First-principles data

compound; symmetry; case; experiment; method; remark; V/N [Å3/atom]
ordered W0.6Mo0.4; Fmmm, #69; (001)-plane biaxial strain: -2%; -; PBEsol; -; 15.2
Bi3Ba4NaO; I4/mcm, #140; uniaxial [001] strain of +3%; -; MACE-MPA-0 (machine-learned potential); -; 37.3
NbTa5; P2/m, #10; uniaxial [001] strain of +2.4%; -; PBEsol; -; 17.8
NaVSe2; R-3m; -; -; PBEsol; -; 20.2
NdTe (neodymium monotelluride); Fm-3m, #225; -; volume = 30.50 Å³/atom (diffraction); MACE-MPA-0 (machine-learned potential); -; 32.1
NiO (nickel(II) oxide); P4/nmm, #129; -; NiO (Fm-3m): volume = 9.12 Å³/atom (diffraction); LDA; doubtful; 9.5
Sn6N; P-31c, #163; -; -; rev-vdW-DF2; -; 23.8
CoNi2Cu; P4mm; -2% biaxial strain in the (001) plane; -; EAM (force field); -; 11.0